1. BeMg3SeTeS2 [Cm], +1.6% uniaxial strain along [010]: DD-r²SCANH+SOC computed smallest direct gap 4.154 eV
2. Mg2YSi2 [P4/mmm]: r2SCAN meta-GGA lattice constant a 4.172 Å, lattice constant c 5.785 Å, density 3.193 g/cm³, mean distance to the nearest neighbour 2.635 Å, shortest distance from Y to its first shell of neighbours 3.163 Å, longest distance from Y to its first shell of neighbours 3.163 Å
3. Nb6MoSn [Pm-3]: r²SCAN+SOC volume 18.1 Å³/atom
4. Zr3MoC2N2 [P-6m2]: r²SCAN-L density of states within about 0.2 eV of the Fermi level 0.251 states/eV per atom
5. Ti3Nb2Pd [P4/mmm]: HSE06 hybrid DFT density of states within about 0.2 eV of the Fermi level 1.008 states/eV per atom
6. NaYIn2Br6 [R3]: HSE06 hybrid DFT volume 35.6 Å³/atom
7. TaNi4 [I4/m]: GGA-PBEsol bulk modulus 241 GPa
8. In3As2Sb [Cmc2_1]: HSE06 hybrid DFT computed band gap 0.18 eV
9. In4PBiSb2 [Amm2]: r2SCAN meta-GGA (remark: without LO-TO splitting) top optical phonon 273 cm-1
10. Al2STe2 [Imm2]: GGA-PBEsol (remark: without LO-TO splitting) top optical phonon 460 cm-1
11. TaAlB4 [P6/mmm]: GGA-PBEsol density of states within about 0.2 eV of the Fermi level 0.132 states/eV per atom, shear modulus (Hill average) 182.8 GPa, Young's modulus (Hill average) 433.4 GPa, elastic constant C11 656.7 GPa, elastic constant C12 110.0 GPa, elastic constant C13 39.63 GPa
12. CdGa2PbAs4 [I-42m]: MACE-MPA-0 (machine-learned potential) shear modulus (Hill average) 17.03 GPa, Young's modulus (Hill average) 45.78 GPa, elastic constant C11 59.49 GPa, elastic constant C12 40.74 GPa, elastic constant C13 42.52 GPa, elastic constant C33 72.16 GPa
13. B5PAsSb3 [R3m]: SevenNet-0 (machine-learned potential) lowest optical phonon at the zone centre (negative if imaginary) 51.82 cm⁻¹
14. zinc germanium phosphide (ZnGeP2) [P-4m2]: GGA-PBEsol volume 19.7 Å³/atom; vs measured: ZnGeP2 (I-42d): volume 20.05 Å³/atom (diffraction)
15. Ti2Nb2C3N [Cmmm]: r2SCAN meta-GGA volume 10.6 Å³/atom
16. 3R-tungsten disulfide [R3m], under uniaxial strain of +1% in the [11-20] direction: rev-vdW-DF2 (remark: doubtful: two programs disagree under rev-vdW-DF2) lattice thermal conductivity along the c axis at 300 K 3.210 W/(m K); vs measured: unstrained WS2 (P63/mmc): thermal conductivity 1.7 W/(m K) (along c, 295 K)